First-principles data

TiMoGe [No. 59]
functional: PET-OMAD-S (machine-learned potential)
isotropic shear modulus μ (Hill approximation): 69.37 GPa
Hill Young's modulus EH: 182.6 GPa
νH: 0.316
vL (polycrystal): 5.795 km s⁻¹
transverse acoustic velocity vT in polycrystalline form: 3.003 km s⁻¹
Debye characteristic temperature from elastic data: 400.7 K

VCrW [No. 42]
functional: HSE06
DOS near EF (about ±0.4 eV): 0.406 states/eV per atom
highest Γ-point phonon frequency of the simulation cell: 372.6 cm^-1
alloy formation enthalpy from the I4/mmm parent compounds V2W and Cr2W: -96.81 meV per atom

CsRbCa2Sb2 [No. 99]
functional: LDA
average electron effective mass: 0.58 m_0

PtAlSn [F-43m]
functional: PBEsol
average volume per atom: 19.4 Å³ per atom

LaIn3Cu4O8 [No. 166]
functional: PET-OMAD-S (machine-learned potential)
average volume per atom: 14.6 Å³ per atom

Rh2In3 [No. 164], ε_[0001] = -2.4%, uniaxial
functional: PBEsol
remark: without LO-TO splitting
highest Γ-point phonon frequency: 227 cm^-1

Sr2CoZnO2Se2 [P3m1], -1.5% uniaxial strain along [11-20], other dimensions held
functional: BLYP
remark: not the ground state
magnetization M: 0.38 μ_B/atom

ZrMoS3Te [P3m1]
functional: r2SCAN+SOC
magnetization M: 0.00 μ_B/atom

Zr2InC MAX phase [No. 194]
functional: r2SCAN
e-ph resistivity at 300 K (I ∥ ab): 11.03 μΩ-cm
e-ph resistivity at 300 K (I ∥ c): 62.82 μΩ-cm
EPC constant λ: 0.179
300 K electron mean free path: 14.02 nm

RaMgPH [No. 156], -0.5% (0001) biaxial strain
functional: r2SCAN+D3(BJ)
min. optical phonon freq. at Γ (imag. as negative): 125.0 cm^-1
one-third of the trace of the high-frequency dielectric tensor: 6.698
direction-averaged n(0): 2.588
birefringence (ne − no): -0.062

InZrF5 [No. 44]
functional: r2SCAN+SOC
remark: doubtful
average electron effective mass: 3.03 m_0

W3Rh [No. 223]
functional: SevenNet-0 (machine-learned potential)
vL (polycrystal): 5.120 km s⁻¹
transverse acoustic velocity vT in polycrystalline form: 2.191 km s⁻¹
Debye characteristic temperature from elastic data: 294.1 K

ZrSnO4 [No. 14]
functional: PET-OMAD-S (machine-learned potential)
remark: without LO-TO splitting
highest Γ-point phonon frequency: 733 cm^-1

AlGaN2 [R3m], -1.6% biaxial strain in the (0001) plane
functional: PBEsol
theoretical electronic band gap: 2.58 eV

BaAg2SiSe4 [I222]
functional: LDA
remark: doubtful: the gap is so narrow that the bands may be crossed or inverted
theoretical electronic band gap: 0.13 eV
experimental value: BaAg2SiSe4 (tetragonal, I-42m): band gap = 1.83 eV

Cs2Cd2SSe2 [No. 12]
functional: PET-OMAD-S (machine-learned potential)
min. optical phonon freq. at Γ (imag. as negative): 26.43 cm^-1

Sn4TiS4Se6 [No. 156], +1.5% (0001) biaxial strain
functional: SevenNet-l3i5+D3(BJ) (machine-learned potential)
strain energy per atom: 3.950 meV per atom
average in-plane normal stress (+ tensile, − compressive): 1.733 GPa

TiTe2 [No. 186], +1.5% (0001) biaxial strain
functional: HSE06+D3(BJ)
average volume per atom: 25.5 Å³ per atom
experimental value: unstrained TiTe2 (P-3m1): volume = 26.76 Å³/atom (diffraction)

LaCu2Ge2 [I4/mmm]
functional: HSE06
min. optical phonon freq. at Γ (imag. as negative): 64.10 cm^-1

CH2N4 [No. 1]
functional: rev-vdW-DF2
theoretical electronic band gap: 4.95 eV

Zr3Ti2Cu [No. 123]
functional: r2SCAN
unit-cell parameter a: 3.113 Å
lattice constant c: 11.96 Å
crystal density: 6.203 g/cm3
mean nearest-neighbour distance: 2.935 Å
average nearest-neighbor distance around Cu (CN = 12): 2.935 Å

YScIn2N4 [No. 166], ε_[0001] = -0.8%, uniaxial
functional: PBEsol
theoretical electronic band gap: 1.95 eV

Th2N2Se [No. 164], ε_[1-100] = +1%, uniaxial
functional: r2SCAN
unit-cell parameter a: 4.067 Å
lattice constant c: 7.178 Å
crystal density: 9.290 g/cm3
mean nearest-neighbour distance: 2.522 Å
shortest Th–X distance (X in the first shell): 2.363 Å
distance from thorium to the furthest atom in its first coordination sphere: 2.413 Å
experimental value: unstrained Th2N2Se (Ce2O2S type, P-3m1): a = 4.029, c = 7.156 Å (X-ray diffraction), density = 9.43 g/cm³ (X-ray density, X-ray diffraction)

Ti6Ga2O [No. 164]
functional: PBEsol
E_form: -0.96 eV per atom